Simulation summary

At the HSE level, LuNbS4 (space group P2/c) shows a calculated band gap E_g of 1.39 eV.

At the HISS level, CoInMn2 (space group F-43m) (remark: not the ground state) shows a calculated band gap E_g of 0.00 eV.

According to SCAN, As3Ba3N8O6P3 (space group P1) has a calculated band gap E_g of 4.07 eV.

According to HISS, AgAlCaZn2 (space group Imm2) has a calculated band gap E_g of 0.00 eV.

According to HISS+SOC, WMoRu5Ag (space group Amm2) has a calculated band gap E_g of 0.00 eV.

According to r2SCAN+SOC, KTlPdCl3Br (space group Pm) has a calculated band gap E_g of 1.43 eV.

At the WC level, WC-type molybdenum monophosphide (under +1.5% shear between [11-20] and [1-100]) shows a calculated band gap E_g of 0.00 eV. Measurements on unstrained MoP (P-6m2) find a band gap of 0 eV (a metal, no gap).

At the GGA-PBEsol level, GaAl2P2As (space group I-4m2) (+4.5% uniaxial strain along [110]) shows a calculated band gap E_g of 1.22 eV.

According to r2SCAN+rVV10, RhSn2 (space group Fm-3m) ((001) biaxial strain, ε = -2%) has a calculated band gap E_g of 0.00 eV. Experimentally, unstrained RhSn2 (C16, I4/mcm) has a band gap of 0 eV (a metal, no gap).

At the HSE level, mercury monoxide (space group I4/m) (keeping the CdO lattice) shows a calculated band gap E_g of 1.91 eV. In the lab, unstrained HgO (Pnma) shows a band gap of 1.9 eV (powder).

At the WC level, Y2Cu2GeSn (space group P3m1) shows a calculated band gap E_g of 0.00 eV.

At the HSE level, Mg6CdZn (space group I4/mmm) shows a calculated band gap E_g of 0.00 eV.